Simulation summary

[OFR2] Ag1 Co3 Cu2 Sb6 (R-3), fixed Co3AgPd2Sb6 cell: density of states within about 0.4 eV of the Fermi level = 0.638 states/eV per atom
[PET-OMat-S (machine-learned potential)] Co3 Fe1 Mn1 Ni2 Pt1 (P2/m), +1.2% biaxial strain parallel to (001): volume = 12.0 Å³/atom
[GAM] Cd6 S1 Se4 Te1 (Cm), pressurized to 4.5 GPa: calculated band gap = 0.00 eV
[GGA-PBEsol] Ag3 Y4 Zn1 (P4/mmm), -2% biaxial strain parallel to (001): density of states within about 0.2 eV of the Fermi level = 0.735 states/eV per atom, energy relative to the unstrained cell = 4.587 meV/atom, mean in-plane stress, positive in tension = -1.686 GPa
[r²SCAN] Cu2 Ta1 W3 (Cmmm), -1.5% [010] uniaxial strain: volume = 14.8 Å³/atom
[MACE-MPA-0 (machine-learned potential)] MnFe2PdPt2 (P4mm) (remark: not the ground state): volume = 14.4 Å³/atom
[SG4] kesterite Cu2ZnSnSe4 (I-4): volume = 22.6 Å³/atom [experiment: Cu2ZnSnSe4 (I-42m): volume 22.93 Å³/atom (diffraction)]
[r²SCAN] Co1 Mn1 Sb2 Ti2 (R3m) (remark: doubtful): density of states within about 0.2 eV of the Fermi level = 0.209 states/eV per atom, spin polarisation near the Fermi level = -40.43 %, largest spin moment on one atom = 2.774 μB